Simulation summary

## trigonal B2 Ga1 P3 [P3m1], under 4 GPa
r2SCAN results
volume: 13.9 A^3/atom

## rhombohedral As1 Ba2 Cl1 [R-3m]
PBEsol results
volume: 35.1 A^3/atom

## tetragonal Mo1 Ni1 Ti2 [P4/mmm]
HSE03+SOC results
volume: 14.6 A^3/atom

## hexagonal Cd1 H6 Na1 Sc1 [P-6]
r2SCAN results
volume: 9.9 A^3/atom

## tetragonal In2 Ru3 W1 [P4/mmm]
SCAN+rVV10 results
volume: 15.7 A^3/atom

## monoclinic Cd2 P1 Sb3 Si2 [C2]
SG4 results
volume: 27.1 A^3/atom

## rhombohedral Cd1 Se2 Te3 Zn4 [R3m]
r2SCAN results
volume: 27.4 A^3/atom

## Mn [Fm-3m]
r2SCAN results
volume: 10.5 A^3/atom
experiment: Mn (I-43m): volume 12.20 Å³/atom (diffraction)

## K2CdTe2 [Ibam]
PET-MAD-S 1.6 (machine-learned potential) results
volume: 38.1 A^3/atom

## monoclinic In2S3 (diindium trisulfide) [C2/m], ε_biax = +1% in the (001) plane
PBEsol results
volume: 23.1 A^3/atom
experiment: unstrained In2S3 (R-3c): volume 21.83 Å³/atom (diffraction)

## monoclinic Ag2 Cs1 K1 S4 Zr1 [P2]
r2SCAN+D3(BJ)-ATM results
volume: 27.7 A^3/atom

## YPdMgGe2 [I-4m2]
HSE06 results
volume: 18.8 A^3/atom

## rhombohedral LiAlSe2 (lithium aluminum diselenide) [R-3m]
BEEF-vdW results
volume: 19.1 A^3/atom

## tetragonal Ge1 P2 Pb1 [I-42d]
rev-vdW-DF2 results
volume: 24.5 A^3/atom

## Ti2Ge [P-62m]
PBEsol results
volume: 15.9 A^3/atom

## rhombohedral Cd1 Sn1 Te2 [R-3m]
rSCAN results
volume: 30.1 A^3/atom

## tetragonal Al2 Fe3 Ga1 [P4/mmm]
PET-OMat-S (machine-learned potential) results
volume: 12.0 A^3/atom

## SrAs3 [C2/m]
HSE06 results
volume: 25.8 A^3/atom

## cubic Ga1 La1 Y1 Zn1 [F-43m]
OFR2 results
volume: 23.9 A^3/atom

## orthorhombic Br3 Cl2 Cs2 O1 Ta1 [Fmm2]
r2SCAN results
volume: 33.3 A^3/atom

## rhombohedral Cd3 Mg1 S2 Se2 [R3m]
r2SCAN results
volume: 21.0 A^3/atom

## rock-salt CaSe [Fm-3m]
PBEsol results
volume: 25.3 A^3/atom

## trigonal Cd2 Mg1 S2 Te1 [P3m1], under 6 GPa
mBEEF results
volume: 25.1 A^3/atom

## tetragonal Cs1 Na1 O1 [P4/nmm]
LDA results
remark: doubtful: it relaxed to a cell whose proportions differ from the given one's by over 8%
volume: 19.2 A^3/atom

## tetragonal Mg2 P1 Rh2 [P4/mbm]
PET-OMat-S (machine-learned potential) results
volume: 16.2 A^3/atom

## orthorhombic Ga1 La1 O1 Se2 [Aem2]
PBE0 results
volume: 21.7 A^3/atom

## cubic Mo1 Nb1 Ru1 Zr1 [F-43m]
MACE-MPA-0 (machine-learned potential) results
volume: 17.2 A^3/atom

## hexagonal AgAlO2 (silver aluminium oxide) [P6_3/mmc]
PBEsol+D3(BJ) results
volume: 10.7 A^3/atom
experiment: volume 11.09 Å³/atom (diffraction)

## trigonal C1 Ga1 Hf1 Ta1 [P-3m1]
r2SCAN results
volume: 15.1 A^3/atom

## tetragonal Bi1 In2 Sb1 [I-42d]
vdW-DF2 results
volume: 42.1 A^3/atom

## tetragonal Ti2 Zn1 Zr3 [P4/mmm]
r2SCAN+SOC results
volume: 19.8 A^3/atom

## rhombohedral Cr3 Mo1 Nb2 [R-3m], ε_biax = +1% in the (0001) plane
HSE06 results
volume: 14.5 A^3/atom